Calculated properties

We ran rev-vdW-DF2 on Pt2Al3 (space group P-3m1) and found that its a-axis length is 4.217 Å and its unit cell dimension c is 5.230 Å. As measured, it has a = 4.207, c = 5.173 Å (Ni2Al3 type, powder XRD with LaB6 standard).

When Sn2P2Se6 (space group P21/c) is calculated with r2SCAN, the a-axis length is 6.893 Å, the cell length b is 7.860 Å, the unit cell dimension c is 12.044 Å and the unit cell parameter beta is 124.32 degrees. In experiments on it, a = 6.81, b = 7.679, c = 11.706 Å (diffraction structure determination, on the paper's own axes).

We ran r2SCAN+D3 on ω-WB2 and found that its a-axis length is 2.998 Å and its unit cell dimension c is 13.932 Å. In experiments on it, a = 2.981 Å (powder, 300 K, X-ray diffraction).

When Li2Pt3B (space group P4332) is calculated with vdW-DF3-opt2, the a-axis length is 6.798 Å. As measured, it has a = 6.755 Å (filled β-Mn type).

We ran MS2 on CsCl-type CsI (space group Pm-3m) and found that its a-axis length is 4.606 Å. Experiment gives it a = 4.56 Å (CsCl type).

We ran revPBE+D3 on LiZnP (space group F-43m) and found that its a-axis length is 5.584 Å. When LiZnP (F-43m) is measured, a = 5.765 Å.

We ran optB86b-vdW on ordered In0.5Al0.5P (space group I-42d) and found that its a-axis length is 5.699 Å and its unit cell dimension c is 11.347 Å.

We ran PBE+D3 on Nb5Ge3 (space group I4/mcm) and found that its a-axis length is 10.114 Å and its unit cell dimension c is 5.092 Å. Experimentally, it has a = 10.148, c = 5.152 Å (α, Mo5Si3 type).

When NaCl-type CaTe is calculated with AM05, the a-axis length is 6.325 Å. In the lab, it shows a = 6.356 Å (NaCl type, 298 K).

We ran BEEF-vdW on CaB6 (space group Pm-3m) and found that its a-axis length is 4.152 Å. In experiments on it, a = 4.15 Å (CaB6 type (D21)).

When TlGaTe2 (space group I4/mcm) is calculated with HSE06, the a-axis length is 8.589 Å and the unit cell dimension c is 6.885 Å. In the lab, it shows a = 8.429 Å.

When SrBi2O6 (space group P-31m) is calculated with HSEsol, the a-axis length is 5.503 Å and the unit cell dimension c is 5.320 Å. Experimentally, SrBi2O6 (P-31m) has a = 5.541, c = 5.34 Å (diffraction).

When Zr2Ga (space group I4/mcm) is calculated with r2SCAN-L, the a-axis length is 6.710 Å and the unit cell dimension c is 5.429 Å. In the lab, Zr2Ga (I4/mcm) shows a = 6.708, c = 5.437 Å (diffraction).

We ran revTPSS on Fe2P (space group P-62m) and found that its a-axis length is 5.736 Å and its unit cell dimension c is 3.381 Å. When it is measured, a = 5.865, c = 3.456 Å (Fe2P type).

We ran SCAN on Cu2O(SO4) (space group C2/m) and found that its a-axis length is 9.340 Å, its cell length b is 6.274 Å, its unit cell dimension c is 7.621 Å and its unit cell parameter beta is 122.34 degrees. In experiments on it, a = 9.37, b = 6.319, c = 7.639 Å (on the paper's own axes).

When TlBiTe2 (space group R-3m) is calculated with r2SCAN, the a-axis length is 4.554 Å and the unit cell dimension c is 23.840 Å. In experiments on it, a = 4.526, c = 23.116 Å (CsCl2I type).

We ran revPBE+D3 on BaGa4Se7 (space group Pc) and found that its a-axis length is 7.617 Å, its cell length b is 6.485 Å, its unit cell dimension c is 14.589 Å and its unit cell parameter beta is 121.19 degrees. Experimentally, it has a = 7.625, b = 6.511, c = 14.702 Å (X-ray diffraction, on the paper's own axes).

When YMnO3 (space group P63cm) is calculated with r2SCAN0, the a-axis length is 6.104 Å and the unit cell dimension c is 11.370 Å. Experiment gives YMnO3 (P63cm) a = 6.149, c = 11.363 Å (hexagonal, 300 K, neutron powder diffraction).

When RuIn3 (space group P42/mnm) is calculated with revPBE, the a-axis length is 7.132 Å and the unit cell dimension c is 7.417 Å. In the lab, it shows a = 7.003, c = 7.247 Å (diffraction).

We ran vdW-DF-cx on AuCl3 (space group P21/c) and found that its a-axis length is 6.563 Å, its cell length b is 11.059 Å, its unit cell dimension c is 6.418 Å and its unit cell parameter beta is 113.55 degrees. Measurements on AuCl3 (P21/c) find a = 6.57, b = 11.04, c = 6.44 Å (X-ray cell quoted from Acta Cryst. 11, on the paper's own axes).

When LuNi2B2C (space group I4/mmm) is calculated with RPBE, the a-axis length is 3.498 Å and the unit cell dimension c is 10.639 Å. When LuNi2B2C (I4/mmm) is measured, a = 3.464, c = 10.631 Å (diffraction).

We ran r2SCAN0 on CaMg2Bi2 (space group P-3m1) and found that its a-axis length is 4.731 Å and its unit cell dimension c is 7.694 Å. As measured, CaMg2Bi2 (P-3m1) has a = 4.733, c = 7.678 Å (CaAl2Si2 type, trigonal, 300 K, neutron powder diffraction).

We ran PBEsol on tetragonal BaTiO3 and found that its a-axis length is 3.956 Å and its unit cell dimension c is 4.044 Å. In the lab, it shows a = 3.99, c = 4.04 Å (tetragonal perovskite).

We ran HSE06 on red bronze KMo3O9 (space group C2/m) and found that its a-axis length is 15.258 Å, its cell length b is 7.627 Å, its unit cell dimension c is 6.398 Å and its unit cell parameter beta is 92.74 degrees.